DFT results

formula	space group	case	measured	theory	remark	result
PbCdSn2Te4	P2/m	neutral Te-on-Pb antisite, 32-atom cell, from the pure elements	-	PBEsol	-	formation energy 1.1 eV
AgCuTeO	P4/nmm	(100) surface, 5.6 Å film	-	LDA	doubtful: it includes the strain energy of another functional's geometry	surface energy 0.7 J/m2
Y4RhNi3	Pmm2	-	-	HSE06	-	density of states within about 0.4 eV of the Fermi level 0.554 states/eV per atom
Li2FeBr4	Cmmm	substitutional chromium on the iron site (Cr_Fe), site fraction 1/4	-	HSE06	-	net spin moment of the cell 16 μB; largest spin moment on one atom 3.729 μB
B6C	R-3m	Ge substituting for B (next to 1 C), 1 in 48	-	r2SCAN	-	density of states within about 0.4 eV of the Fermi level 0.058 states/eV per atom
Cd3HgSSe3	Amm2	-	-	Stillinger-Weber (force field)	-	transverse speed of sound in a polycrystal 2.187 km/s; elastic Debye temperature 241.5 K
TaMo15	Pm-3m	neutral Ta-on-Mo antisite (site 1 of 4), 32-atom cell	-	r²SCAN+SOC	-	density of states within about 0.4 eV of the Fermi level 0.518 states/eV per atom
Sc2HfCu	-	thin (110)-oriented layer, thickness: approx. 9 Å, indexing: ordered cell, substitution: Mn for outermost Cu	-	r2SCAN	-	magnetic moment 0.5 μB/atom
Sr2SnO4 (strontium orthostannate)	P42/ncm	-	-	LDA	doubtful: it includes the strain energy of another functional's geometry	formation energy -2.8 eV/atom
CaAl2Si2-type BaMg2As2	P-3m1	-	-	PBEsol	-	calculated smallest direct gap 1.478 eV
La2FeGaC	P4/mmm	-	-	MACE-MPA-0 (machine-learned potential)	-	volume 21 Å³/atom
Ca2Co3O8	C2/m	substitutional nitrogen on the oxygen site (N_O) (site 1 of 3), site fraction 1/16	-	BEEF-vdW	-	density of states within about 0.4 eV of the Fermi level 0.482 states/eV per atom; spin polarisation near the Fermi level -61.94 %; net spin moment of the cell 6.986 μB; largest spin moment on one atom 0.846 μB
HfZrN	P3m1	(11-20)-oriented surface, 8.1 Å slab	-	r²SCAN+SOC	-	calculated band gap 0.0 eV
L12 AgCu3	Pm-3m	(111)-oriented surface, 4.3 Å slab	-	rev-vdW-DF2	doubtful: it includes the strain energy of another functional's geometry	surface energy 1.3 J/m2
Sc3Rh2PdGa3	P31m	-	-	PBEsol	-	density of states within about 0.4 eV of the Fermi level 0.672 states/eV per atom
TaTi2O6	P42/mnm	(001) surface, 4.5 Å film	-	HSEsol	doubtful: this k-mesh is coarse for a metal	ionization potential 4.9 eV
PdSeO3 (palladium selenite)	C2/m	nanosheet, 3L	-	rVV10	-	electron effective mass 1.15 m_e
Ti3Ni3GeSi2	-	(10-10) film, about 10 Å thick (on the ordered crystal's own axes), with Pb for the outermost Si	-	r2SCAN	-	work function 3.9 eV
SrN6	Fddd	(010)-oriented surface, 14.4 Å slab	-	HSE06	-	calculated band gap 4.7 eV
GaSnTe	R-3m	nanosheet, 1 monolayer	-	vdW-DF3-opt1	-	formation energy -0.1 eV/atom
ZrTi2GeO8	Cmm2	neutral titanium monovacancy (V_Ti) (site 1 of 2), simulation box of 48 atoms	-	PBEsol	-	calculated widest gap near the Fermi level 1.944 eV; calculated gap between filled and empty levels 0.000 eV
CdZn2Te3	Imm2	-	-	PET-OMat-S (machine-learned potential)	-	lowest optical phonon at the zone centre (negative if imaginary) 41.46 cm⁻¹
In4P2AsSb	P3m1	(11-20)-oriented surface, 10.7 Å slab	-	HISS	-	calculated smallest direct gap 1.567 eV
AsP	P3m1	-	-	LDA	doubtful: it relaxed to a cell whose proportions differ from the given one's by over 8%	volume 20 Å³/atom
La3Bi7	Cmmm	-	-	HSE06	-	calculated band gap 0.0 eV
In5Ge	-	thin (010)-oriented layer, ca. 8 Å thick, outermost indium exchanged for gallium	-	HSE06	doubtful	density of states within about 0.2 eV of the Fermi level 0.361 states/eV per atom
Nb2WSi6	C222	substitutional aluminum on the silicon site (Al_Si) (next to 2 Nb, 9 Si and 3 W), x_Al = 2.08%	-	r2SCAN	-	lattice constant a 4.722 Å; lattice constant b 8.251 Å; lattice constant c 6.541 Å; mean distance from the doped site to its 14 nearest neighbours 2.829 Å; change in volume per atom 0.252 %
La4Cu4O4SSe3	P4mm	-	-	DD-r²SCANH	-	calculated widest gap near the Fermi level 2.871 eV; calculated gap between filled and empty levels 2.871 eV
B2 GdCu	-	(110)-oriented surface, 7.3 Å slab	-	PBEsol	-	work function 3.2 eV
Mg6CuGa	Amm2	-	-	r2SCAN	-	lattice constant a 4.760 Å; lattice constant b 6.352 Å; lattice constant c 10.25 Å
V3Mo	Cmcm	(110)-oriented surface, 4.9 Å slab	-	r2SCAN	-	calculated band gap 0.0 eV
LaHfNO2	I212121	neutral hafnium monovacancy (V_Hf), simulation box of 30 atoms	undoped LaHfNO2 (Pnma): band gap = 3.35 eV	r²SCAN+D3(BJ)	-	calculated widest gap near the Fermi level 2.037 eV; calculated gap between filled and empty levels 0.000 eV